Computed values

Zn3HgCdS5 (space group R3m, No. 160)
functional: LDA
volume per atom: 20.9 Å³/atom

NiCoFe6 (space group Amm2, No. 38)
functional: EAM (force field)
volume per atom: 11.6 Å³/atom

dibarium titanate (space group I4/mmm, No. 139)
functional: PBE
volume per atom: 15.8 Å³/atom
measured: Ba2TiO4 (P21/c): volume 17.65 Å³/atom (diffraction)

AlScY2O6 (space group P-6m2, No. 187)
functional: PBE
volume per atom: 12.9 Å³/atom

HSbTe3 (space group R-3, No. 148)
functional: PET-OMat-S (machine-learned potential)
volume per atom: 26.3 Å³/atom

InAl5N4As2 (space group Cm, No. 8)
functional: PBEsol
volume per atom: 14.6 Å³/atom

NaLaO2 (space group R-3m, No. 166)
functional: LDA
volume per atom: 19.4 Å³/atom

Zr3HfSe8 (space group C2/c, No. 15)
functional: PBEsol
volume per atom: 23.1 Å³/atom

GaInN2 (space group Cm, No. 8)
functional: GFN1-xTB (tight binding)
volume per atom: 14.9 Å³/atom

Pt2LaKSb2 (space group Pmm2, No. 25), -0.5% equibiaxial strain in (001)
functional: PBE
volume per atom: 26.9 Å³/atom

GaIn2P3 (space group P3m1, No. 156)
functional: PBEsol
volume per atom: 23.6 Å³/atom

Cd4Se3Te (space group P3m1, No. 156)
functional: Stillinger-Weber (force field)
volume per atom: 29.2 Å³/atom

Sn2Ni4K (space group I4/mcm, No. 140)
functional: PBE
volume per atom: 17.5 Å³/atom

TiBi2PbO6 (space group R3, No. 146), +2% equibiaxial strain in (0001)
functional: MACE-MPA-0+D3(BJ) (machine-learned potential)
volume per atom: 15.3 Å³/atom

Al4ZnCdO8 (space group F-43m, No. 216)
functional: MACE-MPA-0 (machine-learned potential)
volume per atom: 10.3 Å³/atom

cuprite (red copper oxide), -1.2% equibiaxial strain in (001)
functional: rigid-ion Morse (force field)
volume per atom: 13.0 Å³/atom
measured: unstrained Cu2O (Pn-3m): volume 12.97 Å³/atom (diffraction)